DFT results

At the HISS level, BaSr2Zn4 [#71] shows a mean density of states in a window of roughly ±0.2 eV centred on EF of 0.744 states/eV per atom.

At the MACE-MPA-0 (machine-learned potential) level, Cu6SiGe [#25] (-1% uniaxial strain along [100]) shows an atomic volume of 12 Å³ per atom.

According to r2SCAN, VCo [#221] has an atomic volume of 12 Å³ per atom.

At the r2SCAN+D3(BJ) level, fcc Ga shows a mean density of states in a window of roughly ±0.2 eV centred on EF of 0.362 states/eV per atom, a mean carrier speed at the Fermi energy of 17.27 10⁵ m/s and a relative energy vs. the Pa-3 polymorph of -32.84 meV/atom.

According to HSE06, BAlPSb [#115] (remark: doubtful) has a theoretical Eg (direct) of 0.307 eV.

According to HSE06, LuAg2 [P6/mmm] (on the lattice of LuIn2) has a mean density of states in a window of roughly ±0.2 eV centred on EF of 0.613 states/eV per atom and a mean carrier speed at the Fermi energy of 6.355 10⁵ m/s.

At the r2SCAN level, C4H6 [#12] (remark: doubtful) shows a mh* (harmonic average over directions) of 1.316 m_e.

According to PBEsol, Au2SnBi [#156] has a formation energy of -0.1 eV/atom.

According to PET-OMat-S (machine-learned potential), HfSe [#194] has an atomic volume of 19 Å³ per atom.

According to RPA@PBEsol, Ni3C [R-3c] (remark: doubtful: it includes the strain energy of another functional's geometry) has a formation energy of 0.1 eV/atom. When Ni3C (hexagonal, R-3c) is measured, the formation enthalpy is 36 kJ/mol (298 K).

At the r2SCAN level, Pd9Ni2Au [P4/mmm] shows a net spin moment of 0.4 μB/atom.

According to PET-MAD-S 1.6 (machine-learned potential), VPd2 [Immm] (+1% biaxial strain in the (010) plane) has an atomic volume of 14 Å³ per atom. In experiments on unstrained VPd2 (Immm), the volume is 14.18 Å³/atom (diffraction).